| formula | symmetry | case | method | remark | result | lab value |
|---|---|---|---|---|---|---|
| HfTa intermetallic | #123 | - | DFT (PBE) | - | average DOS within approximately ±0.2 eV of the Fermi level 1.393 states/eV per atom | - |
| N4 Si2 Zr1 | #9 | - | DFT (PBEsol) | doubtful: it includes the strain energy of another functional's geometry | E<sub>f</sub> -1.22 eV/atom | - |
| NiPt intermetallic | #221 | keeping the NiHg lattice | DFT (PBEsol) | - | magnetic moment 0.55 μB per atom | unstrained Ni0.5Pt0.5 (alloy, Fm-3m): saturation moment per atom 0.22 μB (average moment per atom) |
| cobalt nickel silicide (Co<sub>2</sub>NiSi<sub>6</sub>) | #164 | +1.8% [1-100]/[11-20] shear strain | PET-OMat-S (machine-learned potential) | - | elastic strain energy 0.836 meV/atom; shear stress σ<sub>s</sub> 1.121 GPa | - |
| Ca2ZnO3 | Immm | - | DFT (PBE) | - | longest O–X distance (X = first-shell neighbor) 2.425 angstrom | - |
| As1 Ga3 In2 N4 | #1 | - | PET-MAD-S 1.6 (machine-learned potential) | - | mean atomic volume 14.8 Å3/atom | - |
| As1 Ba2 Br2 Cs1 | #187 | ε<sub>biax</sub> = +1.5% in the (0001) plane | DFT (PBE) | - | lowest ω<sub>opt</sub>(Γ) (< 0 if imaginary) 26.62 cm-1 | - |
| Ta<sub>3</sub>W<sub>4</sub> intermetallic | #146 | - | EAM (force field) | - | bulk modulus B 255 GPa | - |